When Ag3Al4In2Li3Se12 in I-4 is calculated with mBEEF (remark: doubtful: it includes the strain energy of another functional's geometry), the formation enthalpy is -0.90 eV atom⁻¹.

When CaInLa2N in P4/mmm is calculated with MS-B86bl, the average volume per atom is 26.3 Å3/atom.

We ran r2SCAN+rVV10 on S2Se4W2Zr in P-3m1 and found that its density ρ is 7.345 g cm⁻³, its ⟨dNN⟩ is 2.533 angstrom, its a-axis lattice constant is 3.463 angstrom, its cell parameter along the c axis is 18.26 angstrom and its average of the 6 shortest interatomic distances from the W site is 2.505 angstrom.

When Ag4Te4Ti in I-42m (under biaxial strain of -4.5% in the (110) plane) is calculated with r²SCAN, the ΔE vs. the undeformed cell is 27.48 meV per atom and the mean in-plane normal stress in the tension-positive convention is -3.509 GPa.

When Ag2CaGaGe in I4mm is calculated with r²SCAN, the formation enthalpy is -0.32 eV atom⁻¹.

We ran mBEEF on F6NaRh in R-3 and found that its total magnetic moment per atom is 0.25 μB/atom.

When CdGa4P4Se in R3m is calculated with PET-OMAD-S (machine-learned potential), the compression modulus is 72 GPa.

We ran PBEsol on Au2GeHgTe4 in I-42m (lattice parameters set to Au2HgSiTe4 values) and found that its minimum optical phonon frequency ω_min at the Γ point (imaginary modes negative) is 12.63 cm-1.

When 3R-MoSe2 in R3m (+1.5% uniaxial strain along [1-100], other dimensions held) is calculated with LDA (remark: without LO-TO splitting), the maximum zone-center phonon frequency (no LO-TO splitting) is 345 cm-1. When MoSe2 (2H, P63/mmc) is measured, the highest zone-centre phonon is 353 cm⁻¹ (few layers, film, 2 layers, 300 K, confocal Raman).

When AgBeO4V in I-4 is calculated with PBEsol, the compression modulus is 79 GPa.

We ran r²SCAN on AlGa3N2P2 in Cm and found that its conduction-band effective mass is 0.17 m_e.

When Sb3S2 in I4/mmm is calculated with vdW-DF2, the average volume per atom is 29.0 Å3/atom.

When MgZnS2 in I-42d is calculated with HSE06, the calculated band-gap energy is 3.96 eV.

We ran PET-OMat-S (machine-learned potential) on AlNi7 in I4/mmm (under biaxial strain of +0.75% in the (100) plane) and found that its average volume per atom is 11.0 Å3/atom.

We ran PET-OMAD-S (machine-learned potential) on IrSrTi in P4/nmm (remark: doubtful: it relaxed to a cell whose proportions differ from the given one's by over 8%) and found that its formation enthalpy is -0.48 eV atom⁻¹.

We ran HSE06 on AlCa4Zn in P4/mmm (remark: doubtful: it includes the strain energy of another functional's geometry) and found that its formation enthalpy is -0.14 eV atom⁻¹.

We ran revTPSS on MgPbSSe in P4/mmm and found that its formation enthalpy is -0.83 eV atom⁻¹.

When Nb2P5Ta in Cmc21 is calculated with HSE06, the calculated band-gap energy is 0.00 eV.

When PbS5Sr4 in I4/m is calculated with HSE06, the calculated band-gap energy is 3.03 eV.

We ran r²SCAN on CoCu4Ta in F-43m (lattice parameters set to TaIrCu4 values) (remark: doubtful: the cells may be in different spin or electronic states, so their differences needn't come from the stated change) and found that its total magnetic moment per atom is 0.13 μB/atom.

We ran HSE06 on Al2CuGaLa in I4mm and found that its calculated band-gap energy is 0.00 eV.

When Zr5MoN6 in P-3m1 is calculated with PET-OMAD-S (machine-learned potential), the formation enthalpy is -1.69 eV atom⁻¹.

We ran HSE06 on LiRbS2Zn in C2/c (under biaxial strain of +4.5% in the (100) plane, other dimensions fixed) and found that its calculated smallest direct gap is 3.398 eV.

We ran LDA on PdTi3 in Pm-3n and found that its average volume per atom is 15.1 Å3/atom.